Formula & Space group & experiment & Functional & Result \\
\hline
ordered Rb$_{0.5}$Na$_{0.5}$NbO$_{3}$ & P4mm & - & DFT-PBEsol & calculated smallest direct band-gap energy E$_{g}$,dir 2.36 eV \\
Bi1 Li1 Na2 O4 & P2/c & - & DFT-r2SCAN & calculated smallest direct band-gap energy E$_{g}$,dir 1.80 eV \\
Bi3 Br1 I1 & C2/m & - & DFT-HSE06 & calculated smallest direct band-gap energy E$_{g}$,dir 0.95 eV \\
KBeBr3 & C2/m & - & r2SCAN+rVV10 & calculated smallest direct band-gap energy E$_{g}$,dir 5.19 eV \\
Os1 P1 Sb1 & Pmn2$_{1}$ & - & DFT-HSE06 & calculated smallest direct band-gap energy E$_{g}$,dir 1.63 eV \\
Co2 Mn1 Ni1 O6 & R3 & - & r2SCAN+U & calculated smallest direct band-gap energy E$_{g}$,dir 1.62 eV \\
H4 Li3 Rh1 & Cmcm & - & DFT-HSE06 & calculated smallest direct band-gap energy E$_{g}$,dir 1.15 eV \\
RbHSe & P63mc & - & DFT-HSE06 & calculated smallest direct band-gap energy E$_{g}$,dir 3.68 eV \\
Hf1 Se2 & R$\bar{3}$m & Hf1 Se2 (1T, P-3m1): smallest direct gap 2.02 eV (reflectivity); Hf1 Se2 (P-3m1): density 7.46 g/cm³ & HSE06+D3 & calculated smallest direct band-gap energy E$_{g}$,dir 2.15 eV; volumetric mass density 7.62 g/cm^3; E$_{hull}$ (compound itself excluded from the hull) 15 meV/atom \\
K1 Mo1 O4 Rb1 & C2/m & - & DFT-HSE06 & calculated smallest direct band-gap energy E$_{g}$,dir 6.06 eV \\
Ca1 H1 I1 O1 & P3m1 & - & r2SCAN+rVV10 & calculated smallest direct band-gap energy E$_{g}$,dir 3.89 eV \\
Cd2 O3 Sr1 & P$\bar{3}$m1 & - & DFT-HSE06 & calculated smallest direct band-gap energy E$_{g}$,dir 2.26 eV; volumetric mass density 7.03 g/cm^3; E$_{hull}$ (compound itself excluded from the hull) 26 meV/atom \\
Co1 Li2 Ni1 O4 & P2/m & - & r2SCANh & calculated smallest direct band-gap energy E$_{g}$,dir 1.54 eV; volumetric mass density 5.04 g/cm^3 \\
K2 O7 Pb2 Si2 & P$\bar{3}$m1 & - & DFT-HSE06 & calculated smallest direct band-gap energy E$_{g}$,dir 4.44 eV; calculated E$_{g}$ (with SOC) 4.19 eV \\
F6 N1 O1 P1 & R3 & - & rev-vdW-DF2 & calculated smallest direct band-gap energy E$_{g}$,dir 1.66 eV \\
Ba1 K2 Na2 Sb2 & R$\bar{3}$m & - & DFT-HSE06 & calculated smallest direct band-gap energy E$_{g}$,dir 1.50 eV \\